We ran HSE06 on TlPbF3 in Pnma and found that its calculated band gap is 3.87 eV.
We ran r2SCAN on Ag2ZnSnS4 in I-4 and found that its volume is 23.0 Å³/atom.
We ran HSE06 on ZnSF2 in R3 and found that its calculated least direct gap is 3.93 eV.
We ran r2SCAN on TiTa₂Ru₈Al₇ in Cmmm and found that its density is 9.18 g/cm³, its energy above competing phases is -8 meV/atom and its states at Fermi level is 0.23 per eV per atom.
We ran r2SCAN on VWSb in I4/mmm and found that its net moment is 0.00 μB/atom.
We ran r2SCAN+rVV10 on Cu₂HgSnS₄ in I4̄2m and found that its elongation of the equilibrium shape is 1, its flatness of the equilibrium shape is 1.16, its share of the equilibrium shape on its main form of face is 29 %, its mean surface energy of the equilibrium shape is 0.57 J/m², its formation energy of a 5 nm particle is -0.293 eV per atom and its sphericity of the equilibrium shape is 0.95.
When SrPtTe in P213 is calculated with HSE06, the calculated band gap is 0.39 eV.
When Ba₈Zr₃TiSe₂S₁₄ in Cmmm is calculated with vdW-DF3-opt2, the net moment is 0.00 μB/atom.
We ran DD-r2SCANH with spin-orbit coupling on ordered Mg₀.₇₅Cd₀.₂₅Se in P4̄3m and found that its excess of the least direct gap over the band gap by DD-r2SCANH is 0.00 eV.
When CeThN₂ in R3̄m is calculated with r2SCAN (remark: the magnetic order is undecided), the net moment is 0.20 μB/atom.
We ran r2SCAN on MnNb3O6 in P6322 and found that its density is 5.87 g/cm³, its energy above competing phases is 52 meV/atom and its states at Fermi level is 0.32 per eV per atom.
We ran r2SCAN+U on Li₂NiHfO₄ in P4₁22 and found that its bulk modulus is 128 GPa.
We ran r2SCAN on Sr₂MgTaO₅F in Cm and found that its net moment is 0.00 μB/atom.
When Zr₃Ge₄SbTe in Amm2 is calculated with r2SCAN, the volume is 21.0 Å³/atom.
When a (010)-oriented surface of Mg₂Nb₂O₇ in C2/m is calculated with r2SCAN, the surface energy is 0.78 J/m2.
We ran r2SCAN on PdAlF₇ in C222₁ and found that its volume is 11.2 Å³/atom.
We ran r2SCAN on Ta₄N₃ in R3̄m and found that its density is 15.35 g/cm³, its cohesive energy is 7.70 eV/atom and its states at Fermi level is 0.202 per eV per atom.
When a (100)-oriented surface of Be₃TeSe₂ in I4̄m2 is calculated with r2SCAN+rVV10, the surface energy is 0.61 J/m2.
We ran LDA on Zr₅In₇Ga₅Sn₃ in F222 and found that its energy of formation is -0.41 eV/atom.
When Bi4Al5Ir3O18 in P2 is calculated with HSE06, the calculated least direct gap is 2.35 eV and the calculated band gap with spin-orbit coupling is 1.77 eV.
We ran HSE06+D3 on BP in R3m and found that its calculated least direct gap is 3.96 eV, its density is 3.08 g/cm³ and its energy above competing phases is -340 meV/atom. Experiment gives BP (F-43m) a smallest direct gap of 4.25 eV (film, photo- and electroreflectance). Experiment gives BP (cubic, F-43m) a density of 2.97 g/cm³ (theoretical density).
We ran r2SCAN on Mg₄As₂Te in I4̄m2 and found that its volume is 26.6 Å³/atom.
We ran r2SCAN on TiTa(PO₄)₃ in R3̄ and found that its calculated band gap is 3.50 eV.
We ran r2SCAN+rVV10 on a (111)-oriented surface of antifluorite lithium telluride and found that its ionization energy is 4.72 eV.
We ran r2SCAN on a (001)-oriented surface of RhPdAuIn₂ in Pmc2₁ and found that its adsorption energy of whole H2 in r2SCAN is -0.18 eV.
We ran r2SCAN+U on Ni₁₃OsO₁₄ in R3̄ and found that its bulk modulus is 215 GPa.
We ran HSE06 on Ba7Hf4O13(O2)2 in C2/c and found that its calculated band gap is 4.82 eV.
When bismuth thiophosphate in Ibca is calculated with derived from HSE06, and from the study of self-trapping (r2SCAN+rVV10, with the carrier's self-interaction removed), with any spin-orbit correction, the calculated band gap, with any spin-orbit shift, less the depth of the self-trapped hole's level is 0.85 eV.
We ran r2SCAN on PtAu3Al4 in R3 and found that its calculated band gap is 0.00 eV.
We ran r2SCAN on Nb₄CrSb₄ in I4/m and found that its density is 7.99 g/cm³, its energy above competing phases is 118 meV/atom, its cohesive energy is 4.58 eV/atom and its states at Fermi level is 0.31 per eV per atom.
When BaZr₉C₆O₆ in C2/m is calculated with r2SCAN, the volume is 15.0 Å³/atom.
We ran r2SCAN on La2ThScNi4 in P21/m and found that its volume is 20.9 Å³/atom.